First-principles data

We ran PBE+D3 on monoclinic SnSSe in No. 5 (I212121 order) (remark: doubtful: it relaxed to a cell whose proportions differ from the given one's by over 8%) and found that its theoretical bandgap energy is 1.37 eV. In experiments on SnSSe (alloy, P-3m1), the band gap is 1.59 eV (nanostructure, diffuse reflectance).
We ran GGA-PBE on hexagonal BiCu₂Sb in No. 187 and found that its theoretical bandgap energy is 0.00 eV.
When monoclinic Zn₃MgO₄ in No. 8 (+2% uniaxial strain along [001]) is calculated with GLLB-SC, the theoretical bandgap energy is 3.08 eV. Measurements on Mg0.25Zn0.75O (alloy, wurtzite, P63mc) find a band gap of 3.8 eV (film, 300 K, optical absorption).
We ran GGA-PBEsol on tetragonal Fe₃WSr₄O₁₂ in No. 123 and found that its theoretical bandgap energy is 0.00 eV.
When rocksalt yttrium nitride in No. 225 is calculated with GGA-PBE, the theoretical bandgap energy is 0.22 eV. As measured, it has a band gap of 1.5 eV.
When cubic NbFeCaPbO₆ in No. 216 is calculated with AM05+U, the theoretical bandgap energy is 1.48 eV.
When trigonal PbSnMgBr₆ in No. 149 (at 6 GPa) is calculated with RPBE, the theoretical bandgap energy is 1.66 eV.
We ran HSE06@PBE on In2GaAlO6 in Cm (+0.75% uniaxial strain along [010]) and found that its theoretical bandgap energy is 3.47 eV.
We ran AM05 on cubic germanium telluride in No. 225 (-3% biaxial strain in the (001) plane) and found that its theoretical bandgap energy is 0.00 eV. Experimentally, unstrained GeTe (R3m) has an optical gap of 0.8 eV (crystalline, approximate absorption edge, probably Burstein-shifted above the true gap).
We ran WC on cubic PbCa₃ in No. 221 (+1% biaxial strain in the (110) plane) and found that its theoretical bandgap energy is 0.00 eV.
We ran GGA-PBE on CuPt-ordered GaInP₂ and found that its theoretical bandgap energy is 0.53 eV. When GaInP2 (R3m) is measured, the band gap is 1.85 eV (CuPt-ordered, 298 K, ordered alloy, smallest gap observed).
We ran GGA-PBEsol on chalcopyrite copper aluminum disulfide in No. 122 and found that its theoretical bandgap energy is 1.53 eV. As measured, CuAlS2 (I-42d) has a band gap of 3.5 eV (optical absorption and thermoreflectance).
We ran r²SCAN on trigonal Al₂Ta₃Ti₃C₄ in No. 164 and found that its theoretical bandgap energy is 0.00 eV.
We ran HSE on Mg4GeBr4 in P-43m and found that its theoretical bandgap energy is 1.35 eV.
We ran r²SCAN on tetragonal InCu in No. 123 and found that its theoretical bandgap energy is 0.00 eV.
We ran GGA-PBE on tetragonal GaAlCdS₄ in No. 82 (-3% biaxial strain in the (110) plane, other dimensions held) and found that its theoretical bandgap energy is 2.49 eV.
We ran HSE06@PBE on RbKAs2F12 in P-1 (-1.6% biaxial strain in the (001) plane) and found that its theoretical bandgap energy is 7.81 eV.
We ran GGA-PBE on rhombohedral Al₂Pt₄IrMn in No. 166 and found that its theoretical bandgap energy is 0.00 eV.
We ran GGA-PBEsol on orthorhombic VTiO₄ in No. 31 (+6.75% shear strain between [001] and [100]) (remark: doubtful: the gap is so narrow that the bands may be crossed or inverted) and found that its theoretical bandgap energy is 0.05 eV.
We ran HSE06@PBE on monoclinic SnGe₃Si₂N₈ in No. 6 and found that its theoretical bandgap energy is 3.35 eV.
We ran HSE on wurtzite magnesium telluride in No. 186 and found that its theoretical bandgap energy is 3.28 eV. In experiments on it, the band gap is 3.49 eV (β, wurtzite, direct).
When Si2CGe in I-42d is calculated with PBE0@PBE, the theoretical bandgap energy is 1.74 eV.
When InGa2Al3N6 in Cm (+2.4% biaxial strain in the (010) plane) is calculated with RPBE, the theoretical bandgap energy is 1.61 eV.
When a 2D sheet of chromium antimony trisulfide is calculated with GGA-PBEsol, the theoretical bandgap energy is 0.00 eV.